With DFT-HSE06, we obtain for Ag2CuAl3 (Pm) (remark: without LO-TO splitting) a top optical phonon of 349 cm⁻¹.
With DFT-r2SCAN, we obtain for monoclinic Y$_5$Si$_2$O$_{12}$ (C2/m, #12) (remark: without LO-TO splitting) a top optical phonon of 719 cm⁻¹.
With DFT-HSE06, we obtain for tetragonal LaNiRuSn$_2$ (I$\bar{4}$m2, #119) (remark: without LO-TO splitting) a top optical phonon of 247 cm⁻¹.
With MACE-MPA-0+D3(BJ) (machine-learned potential), we obtain for trigonal Cd$_5$HgSe$_4$Te$_2$ (P3m1, #156) (+1.5% strain applied along the [11$\bar{2}$0] axis) (remark: without LO-TO splitting) a top optical phonon of 182 cm⁻¹.
Calculations on 2H-NbSe2 (P63/mmc) (+4.5% biaxial strain in the (0001) plane) with HSE06+D3(BJ) (remark: without LO-TO splitting) yield a top optical phonon of 286 cm⁻¹.
With DFT-r2SCAN, we obtain for orthorhombic InAlB$_2$P$_4$ (Pmm2, #25) (under 10 GPa pressure) (remark: without LO-TO splitting) a top optical phonon of 706 cm⁻¹.
With DFT-PBEsol, we obtain for monoclinic InAl$_2$NP$_2$ (Cm, #8) (remark: without LO-TO splitting) a top optical phonon of 631 cm⁻¹.
With DFT-r2SCAN, we obtain for C15 TiCo$_2$ (Fd$\bar{3}$m, #227) ((110) in-plane biaxial strain of +1%) (remark: without LO-TO splitting) a top optical phonon of 374 cm⁻¹.
Calculations on cubic ZrNbCr$_4$ (F$\bar{4}$3m, #216) with DFT-PBEsol (remark: without LO-TO splitting) yield a top optical phonon of 390 cm⁻¹.
Calculations on tetragonal K$_2$Li$_2$SeTe (P4mm, #99) (uniaxially strained by +2.4% along [110], zero transverse strain) with PET-OMat-S (machine-learned potential) (remark: without LO-TO splitting) yield a top optical phonon of 329 cm⁻¹.
With DFT-PBEsol, we obtain for orthorhombic SiGe (I2$_1$2$_1$2$_1$, #24) (remark: without LO-TO splitting) a top optical phonon of 472 cm⁻¹. In the lab, Si0.5Ge0.5 (diamond-type random alloy, Fd-3m) shows a highest zone-centre phonon of 490 cm⁻¹ (film, 300 K, Raman scattering).
Calculations on tetragonal In$_2$B$_3$N$_5$ (I$\bar{4}$m2, #119) (under 2 GPa pressure) with DFT-PBEsol (remark: without LO-TO splitting) yield a top optical phonon of 1027 cm⁻¹.
Calculations on orthorhombic NiAu$_2$CuSn$_2$ (Immm, #71) (+1.5% strain applied along the [001] axis) with PET-OMat-S (machine-learned potential) (remark: without LO-TO splitting) yield a top optical phonon of 177 cm⁻¹.
With PET-OMat-S (machine-learned potential), we obtain for tetragonal Ti$_3$Cu$_4$ (I4/mmm, #139) (remark: without LO-TO splitting) a top optical phonon of 318 cm⁻¹.
Calculations on cubic Mg$_2$SiO$_4$ (Fd$\bar{3}$m, #227) (-3% strain applied along the [111] axis) with DFT-r2SCAN (remark: without LO-TO splitting) yield a top optical phonon of 862 cm⁻¹. As measured, unstrained Mg2SiO4 (Fd-3m) has a highest zone-centre phonon of 834 cm⁻¹ (Raman).
With rVV10, we obtain for TiSn3Se8 (P2/m) (remark: without LO-TO splitting) a top optical phonon of 241 cm⁻¹.
Calculations on orthorhombic V$_5$Ni (Cmmm, #65) (under 1.5 GPa pressure) with MEAM (force field) (remark: without LO-TO splitting) yield a top optical phonon of 332 cm⁻¹.
With DFT-PBEsol, we obtain for tetragonal Ag$_2$Au (I4/mmm, #139) (remark: without LO-TO splitting) a top optical phonon of 162 cm⁻¹.
Calculations on tetragonal Ca$_4$O$_3$S (I$\bar{4}$2m, #121) (under 12 GPa pressure) with DFT-PBEsol (remark: without LO-TO splitting) yield a top optical phonon of 486 cm⁻¹.
With DFT-HSE06, we obtain for orthorhombic Sn$_3$Si (Pmma, #51) (remark: without LO-TO splitting) a top optical phonon of 332 cm⁻¹.
Calculations on rhombohedral Sc$_2$InC (R3m, #160) with DFT-r2SCAN (remark: without LO-TO splitting) yield a top optical phonon of 515 cm⁻¹.
With DFT-HSE06, we obtain for orthorhombic BaSrMgP$_2$ (Cmc2$_1$, #36) (remark: without LO-TO splitting) a top optical phonon of 309 cm⁻¹.
Calculations on monoclinic TaNb$_2$Se$_6$H$_3$ (Cm, #8) with SevenNet-0+D3(BJ) (machine-learned potential) (remark: without LO-TO splitting) yield a top optical phonon of 1230 cm⁻¹.
With PET-OMat-S (machine-learned potential), we obtain for tetragonal BaZn$_3$Ga (I4mm, #107) (remark: without LO-TO splitting) a top optical phonon of 158 cm⁻¹.